{"compound": "Gd2Fe17B2", "space_group": "C2/m", "method": "PBE+U", "enthalpy of formation [eV atom⁻¹]": -0.05}
{"compound": "monoclinic tantalum ditelluride", "space_group": "No. 12", "system": "-1% biaxial strain in the (001) plane", "method": "rev-vdW-DF2", "cell volume per atom [Å³/atom]": 26.0, "experimental value": "unstrained TaTe2 (C2/m): volume = 26.32 Å³/atom (diffraction)"}
{"compound": "orthorhombic Ga3O4", "space_group": "No. 74", "system": "on the lattice of Al3O4", "method": "DFT (PBE)", "nearest-neighbor distance averaged over all atoms [Å]": 1.931, "mean radius of the first coordination shell around the gallium site [Å]": 1.961}
{"compound": "trigonal TaVC", "space_group": "No. 156", "method": "DFT (PBEsol)", "remark": "doubtful: it includes the strain energy of another functional's geometry", "enthalpy of formation [eV atom⁻¹]": -0.54}
{"compound": "stannous bromide", "system": "two-dimensional structure", "method": "DFT-LDA", "ionisation energy [eV]": 6.43}
{"compound": "rhombohedral YInGa2O6", "space_group": "No. 146", "method": "DFT (PBE)", "a [Å]": 5.406, "lattice parameter c [Å]": 14.24, "crystal density [g/cm^3]": 6.069, "nearest-neighbor distance averaged over all atoms [Å]": 2.061, "shortest Ga–neighbor distance in the first coordination shell [Å]": 2.011, "distance from gallium to the furthest atom in its first coordination sphere [Å]": 2.130}
{"compound": "monoclinic CuScW2O8", "space_group": "No. 3", "method": "SevenNet-0 (machine-learned potential)", "bulk modulus [GPa]": 124}
{"compound": "stannous oxide", "system": "two-dimensional structure, +4% uniaxial strain along a shortest lattice vector", "method": "DFT (PBEsol)", "energy relative to the unstrained structure [meV/atom]": -0.811, "in-plane uniaxial stress (+ tensile, − compressive) [N/m]": -0.152}